{"formula": "MgMoCl6", "sg": "#148", "xc": "PBEsol+DMFT", "computed VBM–CBM gap [eV]": 0.00}
{"formula": "Al2InP3", "sg": "P6322", "case": "-3.6% biaxial strain in the (10-10) plane", "xc": "r²SCAN", "computed VBM–CBM gap [eV]": 0.00}
{"formula": "Nb4Mo3Pt", "sg": "#47", "case": "+1.5% biaxial strain in the (001) plane", "xc": "MACE-MPA-0 (machine-learned potential)", "remark": "without LO-TO splitting", "maximum zone-center phonon frequency (no LO-TO splitting) [cm-1]": 232}
{"formula": "V3Si5Ge", "sg": "#5", "xc": "optB88-vdW", "remark": "doubtful: it includes the strain energy of another functional's geometry", "excess enthalpy over a mechanical mixture of P6222 VGe2 and P6222 VSi2 [meV atom⁻¹]": 16.07}
{"formula": "Ca2CuNiIn4", "sg": "#38", "xc": "MACE-MPA-0 (machine-learned potential)", "ΔEf [eV atom⁻¹]": -0.36}
{"formula": "LiAuF4", "sg": "#12", "xc": "GGA-PBEsol", "orientationally averaged electronic relative permittivity εr,∞": 2.655, "zero-frequency electronic refractive index (directional average)": 1.629}
{"formula": "ordered In0.8Ga0.2P", "sg": "#44", "xc": "r2SCAN+rVV10", "average electron effective mass [m0]": 0.08}
{"formula": "TaTiC2", "sg": "Pmmn", "xc": "SG4", "atomic volume [A^3/atom]": 10.4}
{"formula": "Fe2PdPt", "sg": "I-4m2", "xc": "r²SCAN", "density of states within about 0.4 eV of the Fermi energy [states/eV per atom]": 0.734, "spin polarization P close to the Fermi level [%]": -66.25, "highest zone-center phonon frequency of the computed cell [cm-1]": 228.5, "largest on-site spin moment [μ_B]": 3.284, "excess enthalpy over a mechanical mixture of I41/amd FePt and I41/amd FePd [meV atom⁻¹]": -15.43}
{"formula": "Rb5AuI4", "sg": "I4/mmm", "case": "+1.5% biaxial strain in the (001) plane, other dimensions held", "xc": "r²SCAN", "min. optical phonon freq. at Γ (imag. as negative) [cm-1]": 13.92, "orientationally averaged electronic relative permittivity εr,∞": 2.748, "zero-frequency electronic refractive index (directional average)": 1.658, "optical birefringence (extraordinary minus ordinary)": -0.001}
{"formula": "Y2MoAl3", "sg": "#166", "xc": "AM05", "ΔEf [eV atom⁻¹]": -0.38}
{"formula": "BaAuSn3", "sg": "#107", "xc": "r²SCAN", "density ρ [g cm⁻³]": 8.016, "avg. NN distance rNN [Å]": 2.962, "a [Å]": 5.060, "unit cell dimension c [Å]": 11.17, "average Sn-site bond length (first coordination sphere) [Å]": 2.932, "measured": "a = 4.997, c = 11.111 Å (293 K, diffraction)"}